DFT results

Crystal; Symmetry; Case; Method; Remark; Result; measured
Au₂MoMg; P4/mmm, No. 123; -; GGA-PBEsol; without LO-TO splitting; highest zone-center phonon frequency 254 cm-1; -
CdCu₂Cl₄; P4̄2m, No. 111; on the lattice of Cu2ZnCl4; r²SCAN; doubtful; static dielectric constant 7.7; -
Pt₃YB₂; P6/mmm, No. 191; -; HSE; -; density of states within about 0.2 eV of the Fermi level 0.410 states/eV per atom; -
ordered V₂Ge₀.₅Si₀.₅N; P6̄m2, No. 187; -; HSE; -; calculated band gap 0.00 eV; -
ordered NaLiS₀.₅Se₀.₅; P4mm, No. 99; -; AK13; -; "mean electronic relative permittivity 3.179; long-wavelength refractive index (mean over directions) 1.783; birefringence (extraordinary less ordinary index) -0.038"; -
Ga₃MgBa; F222, No. 22; -; r²SCAN; -; volume 23.7 Å³/atom; -
BaRuF6; R-3m; -; revTPSS; -; net magnetic moment 0.25 μB/atom; -
Ag₂GeS₂Te; Imm2, No. 44; -; r²SCAN; -; "density 5.256 g/cm³; mean distance to the nearest neighbour 2.391 Å; lattice constant a 4.136 Å; lattice constant b 12.02 Å; lattice constant c 6.103 Å; mean distance from the Ge site to its 2 nearest neighbours 2.200 Å"; -
yttrium oxide; R3̄c, No. 167; -; HSE; -; highest zone-centre vibration of the computed cell 589.9 cm⁻¹; -
Sn5S3Se2; R-3m; on the lattice of Pb5S3Se2; HSE; -; calculated band gap 0.00 eV; SnS0.60Se0.40 (alloy, Pnma): band gap 1.13 eV (nanostructure, diffuse reflectance)
scheelite-type lead tungstate; -; started as C2/c; GGA-PBEsol; -; volume 14.8 Å³/atom; volume 15.04 Å³/atom (290 K, diffraction)
Na5PS; P4/mmm; -; SCAN; -; formation energy -0.78 eV/atom; -
Cu₂RhMo; P4/mmm, No. 123; -; HISS; doubtful: it relaxed to a cell whose proportions differ from the given one's by over 8%; calculated band gap 0.00 eV; -
In₂La₃; Immm, No. 71; -3.6% biaxial strain in the (010) plane, other dimensions held; r²SCAN; -; "mean distance to the nearest neighbour 3.092 Å; shortest distance from In to its first shell of neighbours 2.921 Å; longest distance from In to its first shell of neighbours 3.421 Å"; -
ordered AlP₀.₆Sb₀.₄; R3m, No. 160; -; GW (G0W0 from HSE06); -; calculated band gap 0.91 eV; -
BSi₂As; I4̄2d, No. 122; at 3 GPa; LDA; -; volume 15.5 Å³/atom; -
K2O; P42/mnm; -; GGA-PBEsol; without LO-TO splitting; highest zone-center phonon frequency 271 cm-1; -
K2CdBr2Cl2; C2/m; -; PBEsol+D3; doubtful: it includes the strain energy of another functional's geometry; formation energy -1.64 eV/atom; -
B2 VRu; Pm-3m; -; LDA; -; volume 12.8 Å³/atom; volume 13.37 Å³/atom (diffraction)
Mg₅CdS₄Te₂; P3m1, No. 156; -; HSE; -; mean electron effective mass 0.25 m_e; -
ZnAlV₆; Amm2, No. 38; -; r²SCAN; -; phonon-limited resistivity at 300 K 101.2 μΩ cm; -
CdSbP; P3m1, No. 156; -; optB88-vdW; -; lowest optical phonon at the zone centre (negative if imaginary) 83.59 cm⁻¹; -
Cu₂Pt₃La; P6/mmm, No. 191; -; SG4; -; density of states within about 0.2 eV of the Fermi level 0.497 states/eV per atom; -
PbSi2CGe2; P3m1; -; PET-OMat-S (machine-learned potential); -; "shear modulus (Hill average) 46.15 GPa; Young's modulus (Hill average) 113.6 GPa; elastic constant C11 142.5 GPa; elastic constant C12 40.72 GPa; elastic constant C13 27.57 GPa; elastic constant C33 156.3 GPa"; -